First-principles data

* La₃GaO in Pm3̄m, cubic: HSE volume 25.0 Å³/atom
* GaAlO₃ in R3c, rhombohedral: PET-OMat-S (machine-learned potential) volume 9.4 Å³/atom
* Nb₂MoAl in P4₂/mmc, tetragonal: GGA-PBEsol volume 16.3 Å³/atom
* MgGe₂ in R3̄m, rhombohedral: r2SCAN+SOC volume 20.8 Å³/atom
* InAl₄Sb₅ in I4̄m2, tetragonal: GGA-PBEsol volume 30.2 Å³/atom
* Ge₃Si₇ in R3m, rhombohedral: r2SCAN-L volume 20.8 Å³/atom
* Cs2Rb2AuI2Cl in P2/m: r2SCAN+D4 volume 47.7 Å³/atom
* B2 iron monoaluminide: DFT-LDA volume 11.2 Å³/atom; vs lab value: volume = 12.32 Å³/atom (diffraction)
* Au₂ZnSiSe₂S₂ in C2, monoclinic: GGA-PBEsol volume 21.5 Å³/atom
* Hf₃SSe₄Te in P3m1, trigonal, +0.5% [112̄0] uniaxial strain: HSE06+D3(BJ) volume 24.1 Å³/atom
* hexagonal tungsten mononitride in P6̄m2, hexagonal, ε_biax = +1% in the (101̄0) plane: DFT-LDA volume 10.0 Å³/atom; vs lab value: unstrained WN (P-6m2): volume = 10.23 Å³/atom (diffraction)
* Ta₅Ru in Cmmm, orthorhombic, +3% [100] uniaxial strain: PET-OMat-S (machine-learned potential) volume 17.6 Å³/atom
* In₅NP₃As in Imm2, orthorhombic, -1% [100] uniaxial strain: r²SCAN volume 23.7 Å³/atom
* MgHfPd2 in Fm-3m: SevenNet-0 (machine-learned potential) volume 17.4 Å³/atom
* CsK₃AuCl₃ in Pm3̄m, cubic: r²SCAN volume 36.4 Å³/atom
* NbIr in P4/mmm, -1.6% biaxial strain in the (110) plane: PET-OMAD-S (machine-learned potential) volume 15.4 Å³/atom; vs lab value: unstrained NbIr (P4/mmm): volume = 15.68 Å³/atom (diffraction)